Simulation summary

Fe3Co10Pt (P3m1, no. 156) by EAM (force field) -> cell volume per atom 11 Å^3/atom
TaVO5 (I4mm) by WC -> cell volume per atom 17 Å^3/atom [experiment: TaVO5 (Pnma): volume = 16.19 Å³/atom (diffraction)]
Mn2FeO3 (P2/m, no. 10), -2.25% biaxial strain in the (001) plane by MACE-MPA-0 (machine-learned potential) -> cell volume per atom 11 Å^3/atom
ordered Sn0.25Ge0.125Si0.625 (Pm, no. 6), +1.5% biaxial strain in the (100) plane by DFT (r2SCAN) -> cell volume per atom 24 Å^3/atom